Ti2V2O7 [P1] / r²SCAN+U / mean electron mass: 4.40 electron masses
cubic Ru₂MoGa [Fm3̄m] / r²SCAN / interband ε2 (3 eV): 42 / interband ε2 (5 eV): 11
monoclinic La₄Ga₂Sn₅ [P2/m] / r²SCAN / mean Bader basin volume (La): 25.1 Å³ / mean Bader basin volume (Ga): 24.4 Å³ / mean Bader basin volume (Sn): 33.0 Å³
Ba4GeBr3 [P2/c] / r²SCAN+rVV10 (remark: metallic, and in good metals electrons carry most of the heat) / bulk over shear modulus: 1.95 / longitudinal sound speed: 3.05 km/s / transverse sound speed: 1.68 km/s / mean sound speed: 1.88 km/s / Debye temperature: 167 K / minimum lattice thermal conductivity: 0.32 W/(m K)
rhombohedral ordered Rb₀.₃₇₅K₀.₆₂₅Br [R3̄m] / r²SCAN+rVV10 / mean Bader charge (Rb): 0.83 e / mean Bader charge (K): 0.84 e / mean Bader charge (Br): -0.84 e
δ-CsPbI3 [Pnma] / r²SCAN+rVV10 / elastic constant (C44): 9.1 GPa / elastic constant (C55): 7.6 GPa / elastic constant (C66): 12.2 GPa
K2RuONBr5 [Pnma] / r²SCAN+rVV10 / energy above hull: 7 meV/atom / cohesive energy: 3.45 eV/atom / density: 3.82 g/cm³
monoclinic NaPb₂MnF₁₁ [C2/m] / r²SCAN+U / calculated least direct gap: 0.65 eV / calculated band gap with spin-orbit coupling: 0.66 eV
orthorhombic Y₃Mg₂RuIr₂Zn [Amm2] / r²SCAN / electrons per atom (filled shells, Zn 3d): 9.9 / band centre from the Fermi level (filled shells, Zn 3d): -7.08 eV
Mg4NiCu2 [R-3m] / r²SCAN / resistivity times mean free path along worst axis: 13.9 ×10⁻¹⁶ Ω m²
orthorhombic GdNiSn [Pnma] / r²SCAN / log moment slope with log volume: 0.05 / hydrostatic bulk modulus: 91.6 GPa
monoclinic Ag₂Rh₃O₈ [C2/m] / r²SCAN / states at the Fermi level per eV per atom of its element (Ag 4d): 0.48 / states at the Fermi level per eV per atom of its element (Rh 4d): 0.95 / states at the Fermi level per eV per atom of its element (O 2p): 0.40
tetragonal Pd₅Zn₄In [P4/mmm] / r²SCAN / absorption of a small sphere in water (400 to 700 nm): 31 μm²/μm³ / absorption of a small sphere in water (700 to 1350 nm): 3.5 μm²/μm³
monoclinic C₇H₆CoN₄ [C2/c] / r²SCAN+rVV10 / bulk over shear modulus: 3.69 / longitudinal sound speed: 4.04 km/s / transverse sound speed: 1.80 km/s / mean sound speed: 2.04 km/s / Debye temperature: 268 K / minimum lattice thermal conductivity: 0.83 W/(m K)
Mg2Ag2Ga [Cmc21] / r²SCAN / unscreened plasma energy of free electrons: 5.79 eV / least unscreened plasma energy over polarisations: 4.88 eV / lowest plasmon: 10.84 eV / plasmonic quality −ε1/ε2 at 633 nm: 1.0 / sunlight absorbed by an opaque piece: 23 % / daylight through a 10 nm film: 21 %
C4H12O6P2 [P-1] / r²SCAN+rVV10 / hole mass (at 20° from [1−1−1]): 1.9 m_e / hole mass (at 25° from [110]): 3.2 m_e / hole mass (at 6° from [01−1]): 14 m_e
monoclinic La₆Rh₂In [C2/m] / r²SCAN / plasma frequency: 2.78 eV / rms Fermi velocity: 3.44 ×10⁵ m/s / resistivity times mean free path: 23.2 ×10⁻¹⁶ Ω m² / lowest plasma frequency: 2.70 eV / highest plasma frequency: 2.89 eV / resistivity times mean free path along best axis: 21.6 ×10⁻¹⁶ Ω m²
orthorhombic SrNi₂Sn₂ [Fddd] / r²SCAN / nearest neighbours (Ni–Sn): 2.51 Å / nearest neighbours (Sr–Ni): 3.24 Å
cubic calcium indate (CaIn₂O₄) [Fd3̄m] / r²SCAN / mean electron mass: 0.32 electron masses
Zr2Cu [I4/mmm] / r²SCAN / energy of formation: -0.13 eV per atom [observed: formation enthalpy -32.85 kJ/mol (high-temperature calorimetry)]
K2CaVCl6 [Fm-3m] / r²SCAN+U+rVV10 / net moment: 0.00 μB per atom
monoclinic CaNiSn [C2/m] / r²SCAN / energy of formation: -0.49 eV per atom
hexagonal Er₂Mn₁₂P₇ [P6̄] / r²SCAN / nearest neighbours (Mn–P): 2.30 Å / nearest neighbours (Er–P): 2.85 Å
monoclinic Hg₂SICl [C2/m] / r²SCAN+rVV10 / hole mass (along b): 0.53 m_e / hole mass (along a): 15 m_e